First-principles data

As measured, BN (hexagonal (layered), P63/mmc) has a smallest direct gap of 6.42 eV (film, 300 K, photocurrent excitation spectroscopy). GW (G0W0@LDA) predicts that h-BN (P63/mmc) (+0.5% uniaxial strain along [1-100]) has a computed lowest direct bandgap of 4.933 eV.
PBEsol+D3(BJ) predicts that KMgAs (P4/nmm) (remark: without LO-TO splitting) has a highest-frequency Γ mode without LO–TO splitting of 317 cm⁻¹.
In experiments on unstrained MoTe2 (P63/mmc), the band gap is 1.0 eV (indirect, bulk). HSE06@PBE gives 2H-MoTe2 (P63/mmc) (+2% biaxial strain in the (0001) plane) a computed bandgap energy of 1.00 eV.
GGA-PBEsol predicts that Sn6O (P-31m) has a formation enthalpy of -0.18 eV atom⁻¹.
GGA-PBEsol gives copper niobium sulfide (P-43m) (lattice fixed to that of Cu3VS4) a lowest optical-branch frequency at the BZ center (negative for an imaginary mode) of 89.52 cm⁻¹, an average ε_∞ of 7.288, a static refractive index n(0) averaged over directions of 2.700 and a refractive index difference n_e − n_o of 0.000.
PET-MAD-S 1.6 (machine-learned potential) gives rhombohedral perovskite cesium germanium bromide (+0.75% [0001]/[11-20] shear strain) an elastic strain energy of 0.066 meV/atom and a τ of 0.074 GPa.
GGA-PBE gives ScMn2Al9 (P6/mmm) a largest local spin magnetic moment μ_spin of 1.610 Bohr magnetons.
PBE+D3(BJ) gives gamma-gallium selenide (R3m) (+0.75% equibiaxial strain in (0001)) a lowest optical-branch frequency at the BZ center (negative for an imaginary mode) of 55.13 cm⁻¹.
mBJ predicts that Ba3HfTi2O9 (P4/mmm) (remark: doubtful) has a hole effective mass (harmonic mean over directions) of 1.504 m0.
r2SCAN meta-GGA predicts that MgCd2Cu2HgO6 (Cm) has a total magnetic moment per atom of 0.17 μB/atom.
GGA-PBEsol gives Be2RuPt (P4/mmm) (under 6 GPa pressure) a density of states N(E) averaged over approximately E_F ± 0.2 eV of 0.572 states/eV per atom and an average Fermi velocity of 5.103 10⁵ m/s.
PET-OMAD-S (machine-learned potential) predicts that SnAl7 (P4/mmm) has a lowest optical-branch frequency at the BZ center (negative for an imaginary mode) of 77.56 cm⁻¹.
PET-OMat-S (machine-learned potential) gives IrMoNi2Si4 (Pm) an incompressibility of 175 GPa.
GFN1-xTB (tight binding) gives W3MoS6Se2 (Imm2) (-2% equibiaxial strain in (010)) an elastic strain energy of 9.864 meV/atom and an average in-plane normal stress (+ tensile, − compressive) of -4.654 GPa.
DFT-LDA predicts that NiW2 (Fm-3m) has a volume of 15.2 Å^3/atom.
GGA-PBE predicts that In3O4 (Fd-3m) has a calculated density of 6.562 g/cm3, a mean distance to the closest neighbouring atom of 2.227 angstrom, a unit cell dimension a of 9.386 angstrom and an average In-site bond length (first coordination sphere) of 2.237 angstrom.
optB88-vdW gives WReSe4 (P21/m) a density of states N(E) averaged over approximately E_F ± 0.4 eV of 0.334 states/eV per atom.
Experimentally, unstrained Na3As (P63/mmc) has a volume of 25.17 Å³/atom (diffraction). SevenNet-0+D3(BJ) (machine-learned potential) gives sodium arsenide (Fm-3m) (-0.5% uniaxial deformation along [110]) a volume of 21.4 Å^3/atom.
GGA-PBE predicts that Rb3NaMg4F12 (Im-3m) (+0.75% equibiaxial strain in (111)) has a unit cell dimension a of 8.203 angstrom, a calculated density of 3.638 g/cm3, a mean distance to the closest neighbouring atom of 2.216 angstrom, a minimum first-shell distance around Na of 2.842 angstrom, a maximum first-shell Na–neighbour separation r_max of 2.876 angstrom and an ε_zz (z normal to the (111) plane) of -0.497 %.
Measurements on unstrained GeHfO4 (I41/a) find a volume of 10.34 Å³/atom (diffraction). SevenNet-l3i5 (machine-learned potential) gives GeHfO4 (P21/m) (+3% uniaxial deformation along [100]) a volume of 18.1 Å^3/atom.
PET-OMat-S (machine-learned potential) predicts that SeMoO6 (P4/mmm) (under 7.5 GPa pressure) has a volume of 12.6 Å^3/atom.
GGA-PBE predicts that a two-dimensional crystal of HfZrSn2Se8 (+2.4% in-plane uniaxial strain perpendicular to the shortest lattice vector, other dimensions fixed) has a WF of 5.80 eV.
Experiment gives TaN (P-6m2) a volume of 10.78 Å³/atom (diffraction). r2SCAN meta-GGA gives theta-tantalum nitride (P-6m2) a volume of 10.8 Å^3/atom.
GGA-PBE predicts that GeSi3O8 (P-4) (+3% uniaxial strain along [100]) (remark: doubtful) has a hole effective mass (harmonic mean over directions) of 4.304 m0.